Task: estimate the rSCAN result for BaSrH3NO6 (P-6, hexagonal).
Answer: electron effective mass m* 2.92 m₀

Q: What does r²SCAN+D3(BJ) give for ordered In0.125Ga0.5Al0.375Sb0.5As0.5 (Pm, monoclinic) (remark: doubtful)?
A: The electron effective mass m* is 0.14 m₀.

Q: What does LDA+SOC give for InGaTe5 (I-4) (remark: doubtful)?
A: The electron effective mass m* is 0.18 m₀.

Q: What does TPSS give for Sn3Si5GeC9 (P31m, trigonal)?
A: The electron effective mass m* is 0.30 m₀.

Q: What does LAK give for V2WO8 (P2, monoclinic)?
A: The electron effective mass m* is 0.91 m₀.

Q: What does LDA give for a free-standing 2D crystal of alpha-Bi2Se3 (1L)?
A: The electron effective mass m* is 0.10 m₀.

Task: estimate the PBE result for Na2PNbS6 (R3, rhombohedral).
Answer: electron effective mass m* 0.85 m₀

Task: estimate the PBE result for Li4CdP2 (R-3m, rhombohedral) (remark: doubtful).
Answer: electron effective mass m* 0.49 m₀

Q: What does r²SCAN+D3(BJ) give for a sheet of In3GaSe4 (Pm) (1 layer)?
A: The electron effective mass m* is 0.20 m₀.

Q: What does PBEsol give for calcite-type ZnCO3?
A: The electron effective mass m* is 0.67 m₀.

Task: estimate the WC result for ZnTe (F-43m).
Answer: electron effective mass m* 0.07 m₀
Experimentally, ZnTe (F-43m) has an electron mass of 0.13 m_e.

Task: estimate the PBEsol result for Sc3In2GaN6 (C2/m, monoclinic) (remark: doubtful).
Answer: electron effective mass m* 0.07 m₀